At the r2SCAN meta-GGA level, InAlAsSb [#160] shows a length of lattice vector a of 3.920 Å and a c lattice constant of 20.94 Å.

According to DFT (PBE), a TaW3(110) slab [#225] (4.5 Å slab) has a work function Φ of 4.7 eV.

According to PBE+D3(BJ), Sc4SbAs3Se8Te4 [#160] has a mh* (harmonic average over directions) of 0.158 mₑ and an E_mix (ref. ScSbSe2Te and ScAsSe2Te, both R3m) of 1.547 meV per atom.

At the RPBE level, a LiBGeO4(100) slab [#82] (9.1 Å slab) shows an electron affinity χ of 3.6 eV.

According to DFT (PBEsol), a marcasite iron ditelluride(001) slab [#58] (9.6 Å slab) has a mean NN distance of 2.447 Å, a slab thickness between the outermost nuclei of 7.682 Å and a shortest interatomic contact of 2.410 Å.

According to r2SCANh, the (010) surface of Cs2AuCuO2 [C2/m] (5.8 Å film) has a calculated min. direct gap of 1.800 eV.

According to HSEsol, an ordered In0.5Ga0.5As(100) slab [#31] (6.2 Å slab) has a calculated E_gap of 0.9 eV. As measured, In0.5Ga0.5As (alloy) has a band gap of 0.8 eV (polycrystal, 100 K, direct, n = 5e16 to 2.5e18 cm-3, photoconductivity).

According to PBE+D3(BJ), a nanosheet of ordered InTe0.5Se0.5 [#160] (number of layers: 2) (remark: doubtful) has an electron affinity χ of 4.3 eV.

At the PBE+D3(BJ) level, a sheet of Hf3TaSe8 [C2/m] (2 layers) shows a work function Φ of 5.0 eV.

At the r2SCAN+rVV10 level, a nanosheet of SnPtSSe3 [#6] (1L) (remark: doubtful) shows an electron affinity χ of 4.7 eV.

At the DFT (PBE) level, a RuNiSi4(101) slab [#123] (9.6 Å slab) shows an electronic DOS in a window of about ±0.2 eV centered on the Fermi energy of 0.497 states/eV per atom.

According to DFT (PBEsol), a RhNiAs(100) slab [#129] (5.3 Å slab) has a mean NN distance of 2.353 Å, a slab thickness between the outermost nuclei of 3.667 Å and a shortest interatomic contact of 2.313 Å.

According to DFT (PBE), a RuNiGe2(100) slab [#31] (4.7 Å slab) has a work function Φ of 4.6 eV.

At the DFT (PBE) level, YSc2AlN4 [C2/m] shows a polycrystalline transverse sound velocity of 5.168 km/s and an elastic-constant Debye temperature TD of 750.4 K.

At the TPSS level, an ordered Cd0.5Hg0.5Te(100) slab [#31] (9.2 Å slab) shows an electron affinity χ of 3.9 eV.

At the HSE06 hybrid DFT level, AgInPCl [#8] (at a (10-10) biaxial strain of +4.5%, indices referred to the ordered structure's axes) shows a calculated largest energy gap near the Fermi level of 1.469 eV and a calculated occupied-unoccupied gap of 1.469 eV.

At the SevenNet-0 (machine-learned potential) level, P substituting for S (site 3 of 4) in ZrTiSe2S2 [P3m1] (1 in 12) (remark: doubtful: it includes the strain energy of another functional's geometry) shows a substitutional energy of 1.9 eV.

According to rSCAN, In4CN3 [#221] has an electronic DOS in a window of about ±0.4 eV centered on the Fermi energy of 0.301 states/eV per atom.

According to DFT (PBE), a LaFeSi(100) slab [#129] (10.1 Å slab) (remark: doubtful) has a work function Φ of 2.8 eV. As measured, LaFeSi (P4/nmm) has a work function of 3.2 eV (powder).

At the DFT-LDA level, a (100) film of TiNiSi2 (about 8 Å thick (on the ordered crystal's own axes), with Nb for the outermost Ti) shows a work function Φ of 4.5 eV.

According to DFT (PBE), a Cr-on-Nb substitution (CrNb) (6-fold site) in Nb3B2 [#127] (1/18 substitution) has a length of lattice vector a of 6.185 Å, a c lattice constant of 3.280 Å, a doped-site bond distance d_avg, averaged over the 6 nearest neighbours of 2.424 Å and a relative change in volume per atom of -1.403 %.

At the DFT-LDA level, a neutral Ti vacancy (next to 3 C) in Ti4In2CN [P-3m1] (32-atom cell) shows an electronic DOS in a window of about ±0.4 eV centered on the Fermi energy of 0.540 states/eV per atom.

According to optB88-vdW, the (11-20) surface of TaNbFe4Al2 [R-3m] (10.4 Å film) (remark: doubtful: it includes the strain energy of another functional's geometry) has a surface energy σ of 3.0 J m-2.

According to DFT-LDA, a nanosheet of AsSbCl3I3 [#143] (1L) has a calculated min. direct gap of 2.665 eV.

At the revPBE level, a Ca2Au2Pb(100) slab [#127] (7.9 Å slab) shows a calculated E_gap of 0.0 eV.

According to DFT (PBE), an ordered AlAs0.5P0.5(11-20) slab [#156] (11.9 Å slab) has a mean NN distance of 2.385 Å, a slab thickness between the outermost nuclei of 10.56 Å and a shortest interatomic contact of 2.318 Å.

According to DFT (PBEsol), a hexagonal gallium phosphide(11-20) slab (7.7 Å slab) has an electron affinity χ of 3.9 eV. When GaP (F-43m) is measured, the electron affinity is 4 eV (300 K).

According to HSE06@PBE, a Ge-on-Si substitution (GeSi) (site 1 of 2) in sodium silicide (NaSi) [#15] (1/16 substitution) (remark: doubtful) has a calculated largest energy gap near the Fermi level of 1.658 eV.

According to PW91, a neutral O self-interstitial (O_{i}) in Mg4GeSiO8 [#156] (supercell of 28 atoms) has a calculated largest energy gap near the Fermi level of 3.009 eV and a calculated occupied-unoccupied gap of 3.009 eV.

According to DFT (PBEsol), a ramsdellite manganese dioxide(001) slab (9.2 Å slab) (remark: not the ground state) has a maximum local spin moment of 2.788 Bohr magnetons.

At the PBE+D3(BJ) level, a nanosheet of molybdenum ditelluride (MoTe2) [#11] (1L) shows a work function Φ of 4.4 eV. In experiments on MoTe2 (1T' (monoclinic), P21/m), the work function is 4.5 eV (film, UPS).

At the DFT-LDA level, a (100) thin film of Lu2Pd2In (~8 Å thick, indexed on the ordered crystal's axes, outermost Lu replaced by Hf) (remark: doubtful) shows an electronic DOS in a window of about ±0.2 eV centered on the Fermi energy of 0.850 states/eV per atom.